rVV10 run on TaWSe3Te (space group P3m1) finished: volume per atom = 23.4 Å³/atom
AM05 run on SrAuSb (space group Amm2) finished: volume per atom = 28.0 Å³/atom; vs experiment: SrAuSb (P63/mmc): volume 27.40 Å³/atom (diffraction)
TM run on YAgSn2S4 (space group P2/m) finished: volume per atom = 22.6 Å³/atom
hybrid DFT (HSE06) run on RbCaSbI6 (space group P312), biaxially strained by -0.75% in the (0001) plane finished: volume per atom = 49.6 Å³/atom
DFT (r2SCAN) run on In4AlSb5 (space group I-4) finished: volume per atom = 33.9 Å³/atom
PET-MAD-S 1.6 (machine-learned potential) run on Mo2Si (space group I4/mmm) finished: volume per atom = 14.4 Å³/atom
PET-OMat-S (machine-learned potential) run on ZrIrCoAl (space group F-43m) finished: volume per atom = 15.2 Å³/atom
MACE-MPA-0 (machine-learned potential) run on CdHg2MgTe4 (space group I-4) finished: volume per atom = 36.4 Å³/atom
hybrid DFT (HSE06) run on GdYIr3Ga (space group R3m), at 4 GPa finished: volume per atom = 17.5 Å³/atom
PET-MAD-S 1.6+D3(BJ) (machine-learned potential) run on SrBi2O4 (space group C2/m), uniaxial [001] strain of +2% finished: volume per atom = 18.4 Å³/atom
r2SCAN+D4 run on InAl4P3As2 (space group Imm2) finished: volume per atom = 22.2 Å³/atom
DFT (PBEsol) run on BaSrMgMoO6 (space group F-43m), under an applied pressure of 5 GPa finished: volume per atom = 12.2 Å³/atom
DFT (PBEsol) run on Na2ZnCl4 (space group Cmmm) finished: volume per atom = 23.6 Å³/atom
PET-OMAD-S (machine-learned potential) run on příbramite (CuSbSe2) finished: volume per atom = 23.0 Å³/atom
OFR2 run on RaHfO3 (space group Pm-3m) finished: volume per atom = 14.7 Å³/atom
DFT (r2SCAN) run on CaGa2TiO6 (space group R3) finished: volume per atom = 10.7 Å³/atom
DFT (PBEsol) run on SrCaGe2 (space group Amm2) finished: volume per atom = 26.0 Å³/atom
DFT (r2SCAN) run on SrAg2PbCl6 (space group R-3), under an applied pressure of 3 GPa finished: volume per atom = 26.2 Å³/atom
vdW-DF3-opt2 run on LaYO3 (space group P6_3/mmc) finished: volume per atom = 16.6 Å³/atom
optB88-vdW run on NiRu2 (space group P-3m1) finished: volume per atom = 13.0 Å³/atom
hybrid DFT (HSE06) run on SrPb5S6 (space group C2/m) finished: volume per atom = 26.8 Å³/atom
r2SCAN+D3(BJ)-ATM run on Au4H4SeS3 (space group Cm), biaxially strained by -1.6% in the (100) plane finished: volume per atom = 18.8 Å³/atom
hybrid DFT (HSE06) run on ScTe (space group P6_3/mmc), under an applied pressure of 4.5 GPa finished: volume per atom = 23.6 Å³/atom; vs experiment: ScTe (P63/mmc) at ambient pressure: volume 24.71 Å³/atom (293 K, diffraction)
PET-OMAD-S (machine-learned potential) run on SrVNO2 (space group P4mm) finished: volume per atom = 12.0 Å³/atom